Calculated properties

r2SCAN meta-GGA predicts that a nanosheet of ordered W0.5Mo0.5Te2 (+2% in-plane biaxial strain) has a valence band maximum below the vacuum level of 4.99 eV.
r2SCAN meta-GGA predicts that full-Heusler Co2MnGa has a density of electronic states g(E) within roughly 0.2 eV on either side of the Fermi level of 0.584 states/eV per atom, an average Fermi velocity of 2.435 10⁵ m/s, a near-EF spin polarization of 27.32 % and a largest atomic spin magnetic moment of 2.864 μB. In the lab, it shows an ordered moment of 3 μB (L21, for Mn).
rev-vdW-DF2 predicts that TaAs2 (I4/mmm) has an average volume per atom of 17.0 A^3/atom.
DFT-LDA predicts that SrZn2As2 (P-3m1) has an E_f of -0.65 eV per atom.
DFT-LDA gives zincblende SnS a structural energy difference relative to the Pnma form of 405.1 meV per atom.
DFT (PBE) gives TiTaNbRu9 (P4mm) (on the lattice of TiTaNbCo9) a density of electronic states g(E) within roughly 0.4 eV on either side of the Fermi level of 0.884 states/eV per atom.
DFT (PBEsol) gives Mg2Ag3In3 (P-6m2) (under biaxial strain of -1.2% in the (0001) plane) a density of electronic states g(E) within roughly 0.2 eV on either side of the Fermi level of 0.293 states/eV per atom.
DFT (PBEsol) predicts that rock-salt ScN (Fm-3m) has a density of electronic states g(E) within roughly 0.2 eV on either side of the Fermi level of 0.029 states/eV per atom.
DFT-LDA gives PdSi (Cmmm) (in the TiSi lattice) a density of electronic states g(E) within roughly 0.2 eV on either side of the Fermi level of 0.470 states/eV per atom.
DFT (PBEsol) gives InGa2P3 (P3m1) (+1.5% (0001) biaxial strain, out-of-plane dimension fixed) (remark: without LO-TO splitting) a highest optical phonon frequency at Γ of 358 1/cm.
r2SCAN meta-GGA gives ordered Ge0.125Si0.875 (R3) (under biaxial strain of -0.5% in the (0001) plane) (remark: doubtful) a density of electronic states g(E) within roughly 0.2 eV on either side of the Fermi level of 0.078 states/eV per atom.
DFT-LDA predicts that Tl3BiCl6 (Fm-3m) has a reciprocal of the direction-averaged inverse hole effective mass of 0.100 m_e.
DFT-LDA predicts that CoAl4 (C2/m) (pressurized to 10 GPa) has a lattice parameter b of 2.675 Å, a cell parameter along the c axis of 6.352 Å, a D_calc of 4.324 g cm⁻³, a ⟨dNN⟩ of 2.455 Å and an average of the 12 shortest interatomic distances from the Co site of 2.559 Å.
PBE+D3(BJ) gives ordered WSe1.5Te0.5 (P-3m1) (P-3m1 configuration, 5% heteroatomic pairs) an E_rel (reference: P-3m1 ordering, 20% unlike pairs) of 0.090 meV per atom.
BLYP predicts that pyrite FeS2 has an average volume per atom of 14.2 A^3/atom. In the lab, it shows a volume of 13.25 Å³/atom (295 K, diffraction).
rigid-ion Morse (force field) gives ordered Mg0.8Zn0.2O (R-3m) (remark: without LO-TO splitting) a highest optical phonon frequency at Γ of 719 1/cm.
MACE-MPA-0 (machine-learned potential) predicts that Rb4IrAuC4 (P-3m1) has an E_f of 0.03 eV per atom.
DFT (PBEsol) gives HfNbTi2O8 (Cmm2) (at 5 GPa) (remark: doubtful) a density of electronic states g(E) within roughly 0.4 eV on either side of the Fermi level of 0.348 states/eV per atom and a near-EF spin polarization of 31.89 %.
MACE-MPA-0 (machine-learned potential) predicts that NaLaTi2O6 (Amm2) ([010], [001] shear strain component = +5.4%) has a ΔE vs. the undeformed cell of 6.700 meV per atom and a τ of 3.414 GPa.
DFT (PBEsol) predicts that a nanosheet of NiO has a workfunction of 4.97 eV.
r2SCAN meta-GGA predicts that AgCuSe (Cmcm) has a lowest Γ-point phonon frequency excluding acoustic modes (imaginary reported as negative) of 27.28 1/cm.
PET-OMAD-S (machine-learned potential) predicts that ZrTiWSi6 (P2) has a bulk modulus B0 of 156 GPa.
PW91 predicts that RbTl2Bi (Fm-3m) (remark: without LO-TO splitting) has a highest optical phonon frequency at Γ of 87 1/cm.
DFT (PBEsol) predicts that Co2Ni2GeSi3 (Pm) (in the Ir2Ni2GeSi3 lattice) has a density of electronic states g(E) within roughly 0.2 eV on either side of the Fermi level of 0.365 states/eV per atom.